Computed values

| formula | symmetry | theory | theoretical smallest direct gap [eV] | experiment |
|---|---|---|---|---|
| beta-TeO2 | Pbca | r2SCAN | 2.73 | optical gap 3.7 eV (optical absorption) |